Cs2KPb2Cl7 [I4/mmm] by r2SCAN+rVV10 shifted to the HSE06 gap -> refractive index at long wavelengths 1.83, electronic permittivity 3.34, refractive index at 589 nm 1.90, birefringence at long wavelengths 0.018, birefringence at 589 nm 0.037, Abbe number 14
bismuth iron oxide [C2/c] by r2SCAN+U shifted to the HSE06 gap -> refractive index at long wavelengths 2.47, electronic permittivity 6.08, refractive index at 589 nm 2.60, birefringence at long wavelengths 0.071, birefringence at 589 nm 0.089, Abbe number 14; vs experiment: BiFeO3 (R3c): refractive index = 3.22 (at 600 nm, 298 K, polycrystalline film, spectroscopic ellipsometry); BiFeO3 (R3c): size of the birefringence = 0.34 (at 550 nm, optically negative, 297 K, retardation measured on an oblique cut)
Sn2Mg6Si [Immm] by r2SCAN shifted to the HSE06 gap -> refractive index at long wavelengths 3.83, electronic permittivity 14.7, refractive index at 589 nm 5.52, birefringence at long wavelengths 0.021, birefringence at 589 nm 0.071, onset of direct absorption at 1 per μm 1.79 eV
Ga6CaTe10 [C2] by r2SCAN+rVV10 shifted to the HSE06 gap -> refractive index at long wavelengths 2.89, electronic permittivity 8.35, refractive index at 589 nm 3.37, birefringence at long wavelengths 0.041, birefringence at 589 nm 0.100, onset of direct absorption at 1 per μm 1.93 eV
Zn4LiP3 [R-3m] by r2SCAN shifted to the HSE06 gap -> refractive index at long wavelengths 3.22, electronic permittivity 10.3, refractive index at 589 nm 3.78, birefringence at long wavelengths 0.052, birefringence at 589 nm 0.003, onset of direct absorption at 1 per μm 2.20 eV
LiBaLaTe3 [Cmcm] by r2SCAN+rVV10 shifted to the HSE06 gap -> refractive index at long wavelengths 2.60, electronic permittivity 6.74, refractive index at 589 nm 2.93, birefringence at long wavelengths 0.079, birefringence at 589 nm 0.156, onset of direct absorption at 1 per μm 2.33 eV
BaGe2Br6 [C2/m] by r2SCAN+rVV10 shifted to the HSE06 gap -> refractive index at long wavelengths 2.22, electronic permittivity 4.95, refractive index at 589 nm 2.50, birefringence at long wavelengths 0.541, birefringence at 589 nm 1.018, onset of direct absorption at 1 per μm 2.69 eV
PbSr4Te5 [I4/mmm] by r2SCAN shifted to the HSE06 gap + SOC -> refractive index at long wavelengths 2.90, electronic permittivity 8.42, refractive index at 589 nm 3.04, birefringence at long wavelengths 0.386, birefringence at 589 nm 0.184, onset of direct absorption at 1 per μm 1.17 eV
arsenopyrite-type RuSbTe [P21/c] by r2SCAN shifted to the HSE06 gap -> refractive index at long wavelengths 4.23, electronic permittivity 17.9, refractive index at 589 nm 5.03, birefringence at long wavelengths 0.167, birefringence at 589 nm 0.785, onset of direct absorption at 1 per μm 1.46 eV
SnCeBr6 [C2/m] by r2SCAN+rVV10 shifted to the HSE06 gap -> refractive index at long wavelengths 2.35, electronic permittivity 5.53, refractive index at 589 nm 2.26, birefringence at long wavelengths 0.456, birefringence at 589 nm 0.782, onset of direct absorption at 1 per μm 1.66 eV
NaLiOsCl6 [P-31c] by r2SCAN shifted to the HSE06 gap -> refractive index at long wavelengths 1.99, electronic permittivity 3.95, refractive index at 589 nm 2.07, birefringence at long wavelengths 0.083, birefringence at 589 nm 0.455, onset of direct absorption at 1 per μm 1.61 eV
Th2N3H [P3m1] by r2SCAN shifted to the HSE06 gap -> refractive index at long wavelengths 2.61, electronic permittivity 6.80, refractive index at 589 nm 2.75, birefringence at long wavelengths 0.018, birefringence at 589 nm 0.022, onset of direct absorption at 1 per μm 3.26 eV
La3PS6 [Cmc21] by r2SCAN+rVV10 shifted to the HSE06 gap -> refractive index at long wavelengths 2.44, electronic permittivity 5.97, refractive index at 589 nm 2.62, birefringence at long wavelengths 0.054, birefringence at 589 nm 0.038, onset of direct absorption at 1 per μm 2.78 eV
Li2AgSiF8 [Cmmm] by r2SCAN shifted to the HSE06 gap -> refractive index at long wavelengths 1.58, electronic permittivity 2.49, refractive index at 589 nm 1.66, birefringence at long wavelengths 0.345, birefringence at 589 nm 0.527, onset of direct absorption at 1 per μm 3.08 eV
Mg4CN4 [Pnma] by r2SCAN shifted to the HSE06 gap -> refractive index at long wavelengths 2.06, electronic permittivity 4.24, refractive index at 589 nm 2.13, birefringence at long wavelengths 0.245, birefringence at 589 nm 0.258, Abbe number 21
RuZrI6 [P31m] by r2SCAN+rVV10 shifted to the HSE06 gap -> refractive index at long wavelengths 2.43, electronic permittivity 5.92, refractive index at 589 nm 2.67, birefringence at long wavelengths 0.262, birefringence at 589 nm 0.377, onset of direct absorption at 1 per μm 2.62 eV
ordered CuIn0.5Al0.5SeS [P1] by r2SCAN shifted to the HSE06 gap -> refractive index at long wavelengths 2.61, electronic permittivity 6.81, refractive index at 589 nm 2.90, birefringence at long wavelengths 0.048, birefringence at 589 nm 0.042, onset of direct absorption at 1 per μm 1.80 eV
In2MnBr6Cl2 [C2/m] by r2SCAN+U+rVV10 shifted to the HSE06 gap -> refractive index at long wavelengths 1.87, electronic permittivity 3.51, refractive index at 589 nm 1.92, birefringence at long wavelengths 0.075, birefringence at 589 nm 0.082, Abbe number 23
SrPbGeO4 [P212121] by r2SCAN shifted to the HSE06 gap + SOC -> refractive index at long wavelengths 1.99, electronic permittivity 3.96, refractive index at 589 nm 2.05, birefringence at long wavelengths 0.015, birefringence at 589 nm 0.020, Abbe number 24
SbP3O9 [C222_1] by r2SCAN shifted to the HSE06 gap -> refractive index at long wavelengths 1.72, electronic permittivity 2.97, refractive index at 589 nm 1.75, birefringence at long wavelengths 0.033, birefringence at 589 nm 0.035, Abbe number 43
Rb2MgSe2O6 [R-3m] by r2SCAN shifted to the HSE06 gap -> refractive index at long wavelengths 1.75, electronic permittivity 3.07, refractive index at 589 nm 1.78, birefringence at long wavelengths 0.141, birefringence at 589 nm 0.152, Abbe number 44
perovskite GaLuO3 by r2SCAN shifted to the HSE06 gap -> refractive index at long wavelengths 1.99, electronic permittivity 3.97, refractive index at 589 nm 2.02, birefringence at long wavelengths 0.032, birefringence at 589 nm 0.034, Abbe number 53
lithium chromate(V) [Pc] by r2SCAN+U shifted to the HSE06 gap -> refractive index at long wavelengths 1.87, electronic permittivity 3.51, refractive index at 589 nm 1.95, birefringence at long wavelengths 0.014, birefringence at 589 nm 0.027, onset of direct absorption at 1 per μm 2.52 eV
ScSrNaF6 [P-31c] by r2SCAN shifted to the HSE06 gap -> refractive index at long wavelengths 1.42, electronic permittivity 2.01, refractive index at 589 nm 1.42, birefringence at long wavelengths 0.009, birefringence at 589 nm 0.010, Abbe number 87
VTaNaO5 [C2/c] by r2SCAN+U shifted to the HSE06 gap -> refractive index at long wavelengths 2.06, electronic permittivity 4.23, refractive index at 589 nm 2.18, birefringence at long wavelengths 0.097, birefringence at 589 nm 0.137, onset of direct absorption at 1 per μm 2.43 eV
Co3Li5O8 [P1] by r2SCAN+U shifted to the HSE06 gap -> refractive index at long wavelengths 2.43, electronic permittivity 5.92, refractive index at 589 nm 2.67, birefringence at long wavelengths 0.286, birefringence at 589 nm 0.414, onset of direct absorption at 1 per μm 2.53 eV
CoAgF4 [Cmmm] by r2SCAN+U shifted to the HSE06 gap -> refractive index at long wavelengths 1.93, electronic permittivity 3.73, refractive index at 589 nm 2.45, birefringence at long wavelengths 0.644, birefringence at 589 nm 1.558, onset of direct absorption at 1 per μm 2.25 eV
Cs3Bi2PuS6 [C2/m] by r2SCAN+rVV10 shifted to the HSE06 gap -> refractive index at long wavelengths 2.37, electronic permittivity 5.62, refractive index at 589 nm 2.49, birefringence at long wavelengths 0.151, birefringence at 589 nm 0.190, onset of direct absorption at 1 per μm 3.26 eV
CdPb2Cs3Cl9 [P-3m1] by r2SCAN+rVV10 shifted to the HSE06 gap -> refractive index at long wavelengths 1.87, electronic permittivity 3.51, refractive index at 589 nm 1.94, birefringence at long wavelengths 0.001, birefringence at 589 nm 0.002, Abbe number 18
NpLaCs2Se4 [P-3m1] by r2SCAN+rVV10 shifted to the HSE06 gap -> refractive index at long wavelengths 2.32, electronic permittivity 5.36, refractive index at 589 nm 2.55, birefringence at long wavelengths 0.216, birefringence at 589 nm 0.400, onset of direct absorption at 1 per μm 1.76 eV
Rb2LiLaB2O6 [P2_1/c] by r2SCAN shifted to the HSE06 gap -> refractive index at long wavelengths 1.66, electronic permittivity 2.74, refractive index at 589 nm 1.67, birefringence at long wavelengths 0.020, birefringence at 589 nm 0.021, Abbe number 57
NbAuS3 [P2_1/m] by r2SCAN+rVV10 shifted to the HSE06 gap -> refractive index at long wavelengths 3.74, electronic permittivity 14.0, refractive index at 589 nm 3.74, birefringence at long wavelengths 1.194, birefringence at 589 nm 0.681, onset of direct absorption at 1 per μm 0.71 eV